strontium phosphide SrP2 (space group P21/c)
functional: r2SCAN meta-GGA
shear modulus: 27 GPa
Young's modulus: 67 GPa

tantalum selenide Ta5Se2 (space group I4/mmm)
functional: r2SCAN+rVV10
shear modulus: 47 GPa
Young's modulus: 120 GPa

barium rhodium germanide Ba3Rh4Ge16 (space group I4/mmm)
functional: r2SCAN+rVV10
shear modulus: 26 GPa
Young's modulus: 71 GPa

intermetallic MgAg2Au (space group I4/mmm)
functional: r2SCAN meta-GGA
shear modulus: 32 GPa
Young's modulus: 87 GPa

schneiderhöhnite (Fe4As5O13)
functional: r2SCAN+U
shear modulus: 30 GPa
Young's modulus: 75 GPa

bismuth gallium telluride BiGa2Te3 (space group Immm)
functional: r2SCAN+rVV10
shear modulus: 21 GPa
Young's modulus: 54 GPa

zinc platinum oxide ZnPtO3 (space group R-3)
functional: r2SCAN meta-GGA
shear modulus: 41 GPa
Young's modulus: 116 GPa

Hf15TaC8N8 (space group P1)
functional: r2SCAN meta-GGA
shear modulus: 197 GPa
Young's modulus: 474 GPa

HgSbP (space group P3m1)
functional: r2SCAN+D4
shear modulus: 10 GPa
Young's modulus: 26 GPa

γ-eucryptite (LiAlSiO4) (space group Pc)
functional: r2SCAN meta-GGA
shear modulus: 43 GPa
Young's modulus: 104 GPa

hafnium niobium nitride HfNbN (space group P4/nmm)
functional: r2SCAN meta-GGA
shear modulus: 119 GPa
Young's modulus: 302 GPa

lithium zinc gallium sulfide LiZn2GaS4 (space group I-42m)
functional: r2SCAN+rVV10
shear modulus: 30 GPa
Young's modulus: 78 GPa

lithium manganese oxide LiMn4O8 (space group P212121)
functional: r2SCAN+U
shear modulus: 67 GPa
Young's modulus: 170 GPa

gadolinium vanadium oxide GdV2O4 (space group Fddd)
functional: r2SCAN+U+rVV10
shear modulus: 74 GPa
Young's modulus: 196 GPa

strontium zinc silicide Sr2Zn5Si3 (space group P4mm)
functional: r2SCAN meta-GGA
shear modulus: 50 GPa
Young's modulus: 121 GPa

palladium germanide Pd25Ge9 (space group P-3)
functional: r2SCAN meta-GGA
shear modulus: 37 GPa
Young's modulus: 103 GPa

scandium silver sulfide Sc4AgS2 (space group Cmcm)
functional: r2SCAN meta-GGA
shear modulus: 47 GPa
Young's modulus: 119 GPa

FeAl2O4 (space group Fd-3m)
functional: r2SCAN meta-GGA
shear modulus: 84 GPa
Young's modulus: 222 GPa
measured: shear modulus 84.5 GPa (single crystal, MHz ultrasonics)

hafnium cobalt germanide Hf4Co4Ge7 (space group I4/mmm)
functional: r2SCAN meta-GGA
shear modulus: 104 GPa
Young's modulus: 261 GPa

strontium lanthanum oxide Sr2LaO3 (space group Immm)
functional: r2SCAN meta-GGA
shear modulus: 60 GPa
Young's modulus: 152 GPa

barium terbium silver sulfide BaTbAgS3 (space group C2/m)
functional: r2SCAN meta-GGA
shear modulus: 30 GPa
Young's modulus: 78 GPa

gold scandium indium fluoride AuSc7In8F48 (space group R-3)
functional: r2SCAN meta-GGA
shear modulus: 23 GPa
Young's modulus: 45 GPa

PbCuPdSe3 (space group P212121)
functional: r2SCAN meta-GGA
shear modulus: 10 GPa
Young's modulus: 29 GPa

ErZnAsO (space group P4/nmm)
functional: r2SCAN+rVV10
shear modulus: 44 GPa
Young's modulus: 114 GPa

titanium cadmium carbide Ti3CdC2 (space group P63/mmc)
functional: r2SCAN meta-GGA
shear modulus: 91 GPa
Young's modulus: 227 GPa

PrPt5 (space group P6/mmm)
functional: r2SCAN+rVV10
shear modulus: 84 GPa
Young's modulus: 223 GPa

calcite-type TiBO3 (space group R-3c)
functional: r2SCAN meta-GGA
shear modulus: 78 GPa
Young's modulus: 205 GPa

potassium magnesium telluride K2MgTe2 (space group Ibam)
functional: r2SCAN meta-GGA
shear modulus: 8 GPa
Young's modulus: 20 GPa

cobalt germanide CoGe2 (space group Cmce)
functional: DFT (PBEsol)
shear modulus: 76 GPa
Young's modulus: 194 GPa

Cu4Te5Se (space group Pmmn)
functional: r2SCAN meta-GGA
shear modulus: 14 GPa
Young's modulus: 38 GPa

cadmium iodide CdI2 (space group I-42d)
functional: r2SCAN+rVV10
shear modulus: 6 GPa
Young's modulus: 15 GPa
measured: CdI2 (CdI2 type, P-3m1): shear modulus 8.51 GPa (298 K, Hill average from single-crystal constants, Brillouin scattering)

intermetallic Fe2CoAl4 (space group C2/m)
functional: r2SCAN meta-GGA
shear modulus: 73 GPa
Young's modulus: 182 GPa